1. Ni16O48Sr15V [P1]: r2SCAN+U bulk modulus B 86 GPa
2. BaPdSi [P213]: r2SCAN meta-GGA bulk modulus B 68 GPa
3. In2S4Si [C2/m]: r2SCAN meta-GGA bulk modulus B 57 GPa
4. Al2Pd3 [I4/mmm]: r2SCAN meta-GGA bulk modulus B 169 GPa
5. Fe2Si3 [P-3m1]: DFT (PBEsol) bulk modulus B 221 GPa
6. Hf3OsCu2 [P-3m1]: r2SCAN meta-GGA bulk modulus B 165 GPa
7. CaOSZn [P63mc]: r2SCAN+rVV10 bulk modulus B 82 GPa
8. C2N2 [Pbca]: r2SCAN+rVV10 bulk modulus B 8 GPa [experiment: C2N2 (Pnnm): bulk modulus 365 GPa (single crystal, single-crystal XRD on decompression)]
9. PrZn8Ti7F48 [R-3]: r2SCAN meta-GGA bulk modulus B 20 GPa
10. MoN2Zr [Pnma]: r2SCAN meta-GGA bulk modulus B 292 GPa
11. N6TbTi4 [Cmcm]: DFT (PBEsol) bulk modulus B 241 GPa
12. LaMg2Ni9 [R-3m]: r2SCAN meta-GGA bulk modulus B 140 GPa
13. 3R-MoS2 [R3m]: r2SCAN+D4 bulk modulus B 55 GPa [experiment: bulk modulus 49 GPa (3-layer polytype, powder, 300 K, synchrotron X-ray diffraction)]
14. Mo16O44Y [R-3]: r2SCAN meta-GGA bulk modulus B 40 GPa
15. Nb3Te [P4/nmm]: r2SCAN meta-GGA bulk modulus B 59 GPa
16. Ba3CdGa [Cmcm]: r2SCAN+rVV10 bulk modulus B 15 GPa